First-principles data

Hf3CuGa3 (space group Cmcm) by r2SCAN meta-GGA => magnetic moment 0.0 Bohr magnetons per atom
tetragonal Mo2PrNaO8 (space group #82) by r2SCAN meta-GGA => ρ 4.93 g/cm^3, decomposition energy (negative if stable) -41 meV/atom
cubic Co24Fe7As (space group #221) by r2SCAN meta-GGA => shear modulus 66 GPa, Young modulus 179 GPa
TaW (space group Fd-3m), pH: 7 by a Pourbaix diagram (r2SCAN, with tabulated energies of ions and oxides) => energy above the Pourbaix hull at pH = 7 and E = 1.23 V 8.99 eV/atom, fraction of non-O, non-H atoms dissolved or released as gas at pH 7 and 1.23 V 46 %, PBR based on oxygen-containing solid products (pH 7, 1.23 V) 1.6
tetragonal Al4Rh5Fe (space group #123) by r2SCAN meta-GGA => rms electron velocity at the Fermi level 5.67 10⁵ m/s, plasma frequency along the a axis 4.22 eV, plasma energy along the b direction 4.22 eV, ωp (E ∥ c) 3.42 eV
ErRhP (space group I41md), (112) surface by the study of adsorption in HSE06 (starting from r2SCAN's structures) => adsorption energy E_ads of H at the HSE06 level -0.67 eV, CO adsorption energy (HSE06) -1.748 eV, HSE06 adsorption energy difference E_ads(H) − E_ads(CO) 1.08 eV
orthorhombic Sn2Al2Ca2O9 (space group #60), (110) face by r2SCAN meta-GGA => E_surf 1.5 J/m²
monoclinic CrBi11F36 (space group #5), (001) face by r2SCAN meta-GGA => E_surf 0.3 J/m²
tetragonal VLa31 (space group #123) by r2SCAN meta-GGA => E_form 0.0 eV/atom
hexagonal GaPtMn, (10-13) face by r2SCAN meta-GGA => workfunction 4.3 eV
orthorhombic Ga2Sr3N4 (space group #52), point defect H_i by r2SCAN+rVV10, against HSE06's band edges => deepest defect transition level, from the nearer of the VBM and CBM 0.51 eV, defect donor level below the conduction band edge 0.51 eV, acceptor ionization energy ΔEA from the valence band edge 2.30 eV, E_f(H_i⁺, EF = E_VBM) -1.09 eV
Ti3GeO8 (space group C222), In on Ti's site by the study of a defect (r2SCAN, against HSE06's band edges) => defect formation energy E_f (EF at midgap, most favorable chemical potentials) 1.47 eV